1. Rb₃Ag₂CrF₉ (space group P3̄m1): HSE06 calculated bandgap 0.22 eV
2. Rb₃Ce₂CrS₆ (space group C2/m): HSE06 calculated bandgap 2.46 eV
3. Ca3NbO6 (space group R-3): HSE06 calculated bandgap 0.16 eV
4. Ba2CoSbO6 (space group C2/m): HSE06 calculated bandgap 2.63 eV
5. Gd₂.₆₆₇Y₀.₃₃₃GaO₆ (space group Cmc2₁), chemically disordered alloy: HSE06 calculated bandgap 5.29 eV
6. PbVO₂(SeO₃)F (space group Pbca), on the r2SCAN structure: G0W0@r2SCAN, plus r2SCAN's shift by spin-orbit coupling calculated bandgap 4.65 eV [measured: PbVO2(SeO3)F (orthorhombic): band gap 2.69 eV]
7. NaSr3PtO6 (space group R-3c): HSE06 calculated bandgap 0.64 eV
8. Rb₂Ce₂ScS₆ (space group C2/m): HSE06 calculated bandgap 1.46 eV
9. AgCuGa₂Se₄ (space group I4̄): GW (G0W0@r2SCAN) calculated bandgap 1.35 eV
10. Mg₀.₇₅₄Sn₀.₂₄₆O (space group Fm3̄m), chemically disordered alloy: HSE06 (remark: The cell didn't keep the structure that is given, since its atoms moved up to 1.7 Å from their sites and it was strained by 6%, so its values are those of a distorted form) calculated bandgap 1.26 eV
11. Sr₂LaWN₄ (space group Pmn2₁): HSE06 calculated bandgap 0.37 eV
12. Sr₂YReO₆ (space group P2₁/c): HSE06 calculated bandgap 1.54 eV
13. Tl₂BiNpS₄ (space group P2/m): r2SCAN+rVV10 calculated bandgap 0.11 eV
14. beta-lanthanum scandium borate: GW (G0W0@r2SCAN) calculated bandgap 7.49 eV
15. wurtzite-stannite Cu₂MgSiS₄, on the r2SCAN structure: G0W0@HSE06 calculated bandgap 3.57 eV [measured: band gap 3.2 eV (powder, UV/Vis/NIR diffuse reflectance)]
16. thorium oxide selenide (ThOSe) (space group P4/nmm), on the r2SCAN structure: G0W0@HSE06 calculated bandgap 2.18 eV [measured: band gap 1.65 eV (single crystal, single-crystal optical absorption)]
17. Sr3SbO6 (space group R-3): HSE06 calculated bandgap 0.26 eV
18. Cs₂TlF₆ (space group Fm3̄m): HSE06 calculated bandgap 0.37 eV
19. Eu₂P₃O₁₀ (space group Cm): HSE06 calculated bandgap 0.19 eV
20. Rb₃Ce₃HfS₈ (space group R3̄m): HSE06 calculated bandgap 2.69 eV
21. Ca2MnScO6 (space group P21/c): HSE06 calculated bandgap 0.40 eV
22. Ba₅Ge₂Sb (space group I4/mcm): HSE06 calculated bandgap 0.22 eV
23. CaTiN₂ (space group Pmmn): GW (G0W0@r2SCAN) calculated bandgap 1.83 eV
24. Ti₃TeCl₇ (space group P3m1): HSE06 calculated bandgap 2.26 eV